DFT results

Experimentally, unstrained Ta (Im-3m) has a resistivity of 13.1 μΩ cm (293 K). According to r²SCAN, cubic elemental tantalum (Ta) (Im-3m) (+2% biaxial strain parallel to (001)) has an intrinsic resistivity at 300 K of 16.2 uOhm cm.
According to GGA-PBEsol, tetragonal Ta2RhCu (I4/mmm) has an intrinsic resistivity at 300 K of 21.1 uOhm cm.
Experimentally, unstrained Zn (hexagonal, P63/mmc) has a resistivity of 5.99 μΩ cm (300 K). According to GGA-PBEsol, hcp zinc metal (P63/mmc) (+1.2% biaxial strain parallel to (0001)) has an intrinsic resistivity at 300 K of 6.1 uOhm cm.
At the GGA-PBEsol level, MoSi2-type Hf2Cu (I4/mmm) shows an intrinsic resistivity at 300 K of 24.6 uOhm cm.
At the GGA-PBEsol level, orthorhombic PtCu (Pmmn) shows an intrinsic resistivity at 300 K of 10.0 uOhm cm.
In experiments on TaGe0.5Si1.5 (alloy, P6222), the resistivity is 73 μΩ cm (298 K). According to r²SCAN, tetragonal Ta2GeSi3 (P4mm) has an intrinsic resistivity at 300 K of 10.7 uOhm cm.
At the GGA-PBEsol level, orthorhombic TaW3 (Cmmm) shows an intrinsic resistivity at 300 K of 4.6 uOhm cm.
In the lab, unstrained PtGa2 (Fm-3m) shows a resistivity of 19.05 μΩ cm (single crystal, 293 K, four-probe). At the GGA-PBEsol level, CaF2-type PtGa2 (-1% biaxial strain parallel to (110)) shows an intrinsic resistivity at 300 K of 11.1 uOhm cm.
According to GGA-PBEsol, C11b Ti2Pd has an intrinsic resistivity at 300 K of 15.0 uOhm cm.
In the lab, unstrained Nb3Sb (Pm-3n) shows a resistivity of 72 μΩ cm (single crystal, 300 K, four-probe ac). According to GGA-PBEsol, A15 Nb3Sb (-1.2% uniaxial deformation along [001]) has an intrinsic resistivity at 300 K of 61.9 uOhm cm.
In the lab, Li (Im-3m) shows a resistivity of 8.5 μΩ cm (273 K, ideal part, residual resistivity excluded). At the r²SCAN level, face-centered cubic elemental lithium shows an intrinsic resistivity at 300 K of 8.8 uOhm cm.
In the lab, unstrained K (Im-3m) shows a resistivity of 6.3 μΩ cm (273 K). At the r²SCAN level, body-centered cubic elemental potassium (-2.4% biaxial strain parallel to (110)) shows an intrinsic resistivity at 300 K of 3.0 uOhm cm.